Simulation summary

With PBEsol, we obtain for Ge2ZrSnO6 (P4/mmm, tetragonal) (remark: doubtful) a direction-averaged hole mass mh (harmonic mean) of 1.502 m_0.
Calculations on CdHgTe2 (P3m1, trigonal) (+2.4% uniaxial strain along [1-100]) with PBE yield an energy relative to the unstrained structure of 2.105 meV per atom and a σ (uniaxial, tension positive) of 0.841 GPa.
With r2SCAN, we obtain for IrSi (Pm-3m, cubic) a mean atomic volume of 13.3 Å³/atom. In the lab, IrSi (Pnma) shows a volume of 13.99 Å³/atom (diffraction).
With LDA, we obtain for WSSe (P3m1, trigonal) (+2.4% biaxial strain in the (0001) plane) a theoretical smallest valence-to-conduction band gap at the same k-point of 0.978 eV. In experiments on WSSe (alloy, P63/mmc), the optical gap is 1.77 eV (1 layer, micro-photoluminescence peak).
Calculations on SrCaGaTaO6 (I-4, tetragonal) (+1.2% biaxial strain in the (001) plane) with r2SCAN yield a mean atomic volume of 12.1 Å³/atom.
With PBEsol, we obtain for ScAlGaN3 (P3m1, trigonal) a direction-averaged hole mass mh (harmonic mean) of 0.669 m_0, a Voigt–Reuss–Hill shear modulus of 142.5 GPa, an E_Hill of 354.7 GPa, a C11 of 469.1 GPa and a C12 of 131.7 GPa.
With r2SCAN, we obtain for Ga6AlN7 (C2/m, monoclinic) (remark: doubtful) a direction-averaged hole mass mh (harmonic mean) of 0.723 m_0.
Calculations on Hf4ZrSe10 (P-3m1, trigonal) (-2.4% biaxial strain in the (0001) plane) with SevenNet-l3i5+D3(BJ) (machine-learned potential) yield a mean atomic volume of 23.8 Å³/atom.
With PBEsol, we obtain for Co3PdGeSi3 (Pm, monoclinic) a mean atomic volume of 12.5 Å³/atom.
With SevenNet-l3i5+D3(BJ) (machine-learned potential), we obtain for H2O (P42nm, tetragonal) a total energy with respect to the I41/amd structure of 7.54 meV per atom.
Calculations on HfNi12Ga3 (P4/mmm, tetragonal) (+2% biaxial strain in the (001) plane, other dimensions held) with PBE yield a net spin moment of 0.00 μB per atom.
With PBE, we obtain for PdNiGeSi (Pmn21, orthorhombic) (-0.5% biaxial strain in the (100) plane) a mean atomic volume of 14.4 Å³/atom.
With PBEsol, we obtain for Au4InSn (C2, monoclinic) (+1.6% biaxial strain in the (001) plane) a lattice parameter along the a axis of 8.846 Å, a unit-cell edge length b of 4.997 Å, a c lattice constant of 6.328 Å, a volumetric mass density of 14.61 g/cm3, an average nearest-neighbour interatomic distance of 2.887 Å and a shortest bond length from Au to its first coordination sphere of 2.880 Å.
Calculations on MoAl5 (R-3c) with PBE yield a density of states N(E) averaged over approximately EF ± 0.4 eV of 0.255 states/eV per atom.
With PBEsol, we obtain for Au2Ga2SeTe3 (Fmm2, orthorhombic) (on the lattice of In2Ga2SeTe3) (remark: doubtful) a density of states N(E) averaged over approximately EF ± 0.2 eV of 0.102 states/eV per atom.
Calculations on HfZrCN (P2/m) (P2/m order with 67% unlike pairs) with PBEsol yield a density of states N(E) averaged over approximately EF ± 0.4 eV of 0.239 states/eV per atom and a total energy with respect to the P2/m configuration with 25% unlike-atom pairs of 3.430 meV per atom.